When ZrNb3Mo2N6 (P3m1) is calculated with DFT-PBE, the theoretical band-gap energy is 0.00 eV. We ran GFN1-xTB (tight binding) on Ti3GaN4 (Pm-3m) (remark: without LO-TO splitting) and found that its highest Γ-point phonon frequency is 462 1/cm. When Co2Ge (Pnma) is calculated with LDA (VWN), the near-Fermi-level density of states (DOS, window half-width ≈ 0.4 eV) is 1.112 states/eV per atom, the electron spin polarization in an energy window around EF is -12.06 % and the largest on-site spin moment is 0.373 μB. When As3Sb (Pm) (under 1 GPa) is calculated with PET-OMAD-S+D3(BJ) (machine-learned potential) (remark: without LO-TO splitting), the highest Γ-point phonon frequency is 205 1/cm. When HgZnSe2 (P6_3mc) is calculated with DFT-r2SCAN (remark: doubtful: the gap is so narrow that the bands may be inverted), the direction-averaged hole mass mh (harmonic mean) is 0.085 m₀. We ran DFT-PBEsol on infinite-layer CaCuO2 (-4.5% isotropic strain within the (100) plane) and found that its average volume per atom is 10.8 A^3/atom. We ran PBE+D3(BJ) on AlB3As4 (P-6m2) and found that its average volume per atom is 19.8 A^3/atom. We ran DFT (LDA) on TiV (Cmmm) (using the TiNb cell parameters) and found that its lowest zone-centre optic mode frequency (negative when imaginary) is -71.67 1/cm. We ran PBE+D3(BJ) on HfSnS2Te2 (P3m1) (+1% biaxial strain in the (0001) plane) and found that its average volume per atom is 26.6 A^3/atom. When CdHg3S4 (P3m1) is calculated with DFT-PBEsol, the formation energy is -0.32 eV atom⁻¹. We ran DFT (LDA) on MgO (Fm-3m) and found that its bulk modulus B is 173 GPa. Experiment gives it a bulk modulus of 162.2 GPa (298 K, isothermal). We ran DFT-PBE on Rh3AgB4 (Pmm2) (+1.5% uniaxial deformation along [001]) (remark: doubtful) and found that its length of lattice vector a is 3.608 angstrom and its lattice parameter b is 3.712 angstrom. We ran DFT-PBEsol on Cu2ZnSnO4 (P-3m1) (under biaxial strain of -1.5% in the (0001) plane, other dimensions fixed) and found that its near-Fermi-level density of states (DOS, window half-width ≈ 0.2 eV) is 0.551 states/eV per atom, its strain-induced change in total energy is 4.831 meV atom⁻¹ and its average in-plane normal stress (+ tensile, − compressive) is -3.435 GPa. When AgGaSeTe (P3m1) (using the InGaSeTe cell parameters) is calculated with PBE+D3(BJ), the average nearest-neighbor distance is 2.580 angstrom and the average distance from the Ag site to its 4 nearest neighbors is 2.589 angstrom. We ran DFT (LDA) on PbBi2TiO6 (R3) and found that its length of lattice vector a is 5.853 angstrom, its c lattice constant is 14.49 angstrom, its mass per unit volume is 8.911 g/cc and its average nearest-neighbor distance is 2.076 angstrom. We ran MACE-MPA-0+D3(BJ) (machine-learned potential) on MgGeN2 (R3m) (under biaxial strain of +1.6% in the (0001) plane, other dimensions fixed) (remark: without LO-TO splitting) and found that its highest Γ-point phonon frequency is 782 1/cm. We ran PET-OMAD-S (machine-learned potential) on Ga2Al2N3As (Cm) (+1.5% uniaxial deformation along [001]) and found that its average volume per atom is 13.5 A^3/atom. We ran r2SCAN+rVV10 on Ge2Ga2Se5 (P-3m1) (remark: doubtful: it includes the strain energy of another functional's geometry) and found that its formation energy is -0.36 eV atom⁻¹. When WHfC2 (R-3m) is calculated with DFT (LDA), the formation energy is -0.54 eV atom⁻¹. We ran DFT-r2SCAN on rock-salt TiN and found that its average volume per atom is 9.5 A^3/atom. Experimentally, TiN (Fm-3m) has a volume of 9.51 Å³/atom (diffraction). When Lu2ScAlO6 (I4/m) (under 4 GPa) is calculated with DFT-r2SCAN, the volumetric strain is -1.966 %. We ran rev-vdW-DF2 on InBNP (P3m1) and found that its lowest zone-centre optic mode frequency (negative when imaginary) is -63.04 1/cm. When TaMoSe4 (P-6m2) (+2.4% isotropic strain within the (0001) plane) is calculated with DFT (LDA), the average volume per atom is 20.8 A^3/atom. When SnGeO2 (P4/nmm) (under biaxial strain of +4.5% in the (001) plane, other dimensions fixed) is calculated with DFT (LDA), the lowest zone-centre optic mode frequency (negative when imaginary) is -149.5 1/cm.